C5H10ClN3 (P21/c): theory against experiment

Volume. Calculations give 9.22 Å³/atom with r²SCAN+rVV10. Experiment gives 9.56 Å³/atom (150 K, diffraction).